Calculated properties

According to SCAN+rVV10, triclinic Ga2MgSe3Te (P1) (ε_[010] = +1.5%, uniaxial) has a computed bandgap of 2.07 eV. According to DFT (r2SCAN), beta-Sn (I41/amd) (-1% uniaxial strain along [001]) has an average volume per atom of 27.5 Å^3/atom. Experimentally, unstrained Sn (I41/amd) has a volume of 27.05 Å³/atom (diffraction). At the PET-OMat-S+D3(BJ) (machine-learned potential) level, MgCdZn3Te5 (R3m) shows a G_VRH of 16.06 GPa, a Young's modulus (Voigt–Reuss–Hill average) of 42.85 GPa, a c11 of 67.59 GPa, a c12 of 30.76 GPa, a c13 of 27.77 GPa and a c33 of 79.11 GPa. According to DFT (r2SCAN), Sc4Nb3Se (Cmmm) has an enthalpy of formation of 0.16 eV atom⁻¹. At the PET-OMat-S (machine-learned potential) level, trigonal CV2 (P-3m1) (ε_[0001] = +2%, uniaxial) shows an average volume per atom of 11.0 Å^3/atom. As measured, unstrained CV2 (Pbcn) has a volume of 10.99 Å³/atom (diffraction). At the HISS level, tetragonal Ta4GaSi (tantalum gallium silicide) (I422) (lattice parameters set to Zr4GaSi values) shows a computed bandgap of 0.00 eV. According to DFT-PBEsol, tetragonal platinum (Pt) (I4/mmm) has a bulk modulus K of 282 GPa. Measurements on Pt (Fm-3m) find a bulk modulus of 280.1 GPa (single crystal, adiabatic). According to DFT-PBEsol, orthorhombic Pd2Ba2SiGe5 (Amm2) has a wavenumber of the lowest-lying optical phonon at the Brillouin zone centre (negative if imaginary) of 83.25 1/cm.